Simulation summary

Formula  Space group  Method  Mean atomic volume [Å³ per atom]  experiment
Mn3V2O8  C2/m  r2SCAN+U  10.8  Mn3V2O8 (Cmce): volume = 11.96 Å³/atom (153 K, diffraction)